DFT (r2SCAN) predicts that ScIn2GaBr6 (Fm-3m, cubic) has a magnetic moment per atom of 0.00 μB/atom.

DFT (r2SCAN) gives LiBaP (P-6m2) a formation energy from the elements of -1.07 eV/atom.

DFT (r2SCAN) predicts that TiRh6SiB3 (P-6m2) has a magnetic moment per atom of 0.00 μB/atom.

r²SCAN+rVV10, averaged at 300 K gives TlCu2TaS4 (Ama2, orthorhombic) a direction-averaged hole mass of 1.47 m₀.

HSE06+D3 gives WMo2Te6 (P-6m2) a formation energy from the elements of -0.20 eV/atom.

G0W0 with spin-orbit coupling gives ordered Ba0.5Sr0.5TiO3 (R3m, rhombohedral) a calculated band gap Eg of 4.01 eV. In experiments on Ba0.5Sr0.5TiO3 (alloy, Pm-3m), the optical gap is 3.2 eV (film, spin-coated at 8000 rpm on Si, annealed at 850 C, Tauc plot from reflectance).

r²SCAN+rVV10 gives NaAlSe2 (I-42d, tetragonal) a static relative permittivity of 7.7.

hybrid DFT (HSE06) gives MgTa2O6 (P42/mnm) an atomic volume of 11.4 Å³ per atom. Experiment gives it a volume of 11.38 Å³/atom (diffraction).

DFT (r2SCAN) predicts that Ta4NiBe (P4/mcc, tetragonal) has a formation energy from the elements of -0.21 eV/atom.

DFT (r2SCAN) predicts that Ba2Ag3Ge5 (P-4m2, tetragonal) has a magnetic moment per atom of 0.00 μB/atom.

DFT (r2SCAN) gives LiSn2 (Cmce, orthorhombic) (spin-unpolarized) an atomic volume of 22.7 Å³ per atom.

DFT (r2SCAN) predicts that double perovskite Sr2CaTeO6 has a formation energy from the elements of -2.62 eV/atom.

DFT (r2SCAN) gives ordered LiMg0.5Zn0.5Sb (I-42d, tetragonal) a m*e along the lightest axis of 0.32 m₀, a m*e along the heaviest axis of 0.38 m₀, an electron density-of-states effective mass of 0.53 m₀, an energy separation to the next conduction band at the CBM of 0.37 eV, a minimum energy separation to the next conduction band for states near the CBM of 0.00 eV and a lowest hole effective mass in any crystal direction of 0.37 m₀.

DFT-PBEsol gives Ca2PdSiC6 (P-6m2, hexagonal) a ρ_calc of 3.56 g/cm^3 and a DOS at the Fermi level of 0.39 per eV per atom.

r²SCAN+rVV10 gives KSrBi (P4/nmm, tetragonal) a wavenumber of the lowest optical phonon at the Γ point of 33 cm⁻¹, an ω_max(Γ) with LO–TO splitting of 136 cm⁻¹ and a mean polar phonon frequency of 36 cm⁻¹.

DFT-PBE predicts that Li2BaBi2 (I4/mmm, tetragonal) has a formation energy from the elements of -0.71 eV/atom.

DFT-PBE predicts that LiNi3H4 (Pm-3m) has a formation energy from the elements of -0.15 eV/atom.

r²SCAN+rVV10 predicts that NaSeH (R3m, rhombohedral) has a magnetic moment per atom of 0.00 μB/atom.

r²SCAN+rVV10 predicts that KCaMg3Bi3 (P-6) has a calculated band gap Eg of 0.23 eV.

hybrid DFT (HSE06) predicts that Pb2ScSbO6 (P312) has a calculated minimum direct band gap of 4.17 eV, a ρ_calc of 4.82 g/cm^3 and an E_compound − E_competing phases of 16 meV per atom.

DFT (r2SCAN) predicts that RbSrBi2O6 (P4/mmm, tetragonal) has a magnetic moment per atom of 0.00 μB/atom.

G0W0 with spin-orbit coupling predicts that RaAgTeF (P4/nmm, tetragonal) has a calculated band gap Eg of 2.29 eV.

r²SCAN+rVV10 predicts that Rb2Tl3InCr6O24 (P-3, trigonal) has a ρ_calc of 4.78 g/cm^3, an E_compound − E_competing phases of 7 meV per atom and a crystal binding energy relative to isolated atoms of 4.57 eV/atom.

DFT (r2SCAN) gives NaCuHfSe3 (Cmcm, orthorhombic) a ρ_calc of 6.36 g/cm^3, an E_compound − E_competing phases of 15 meV per atom and a crystal binding energy relative to isolated atoms of 4.37 eV/atom.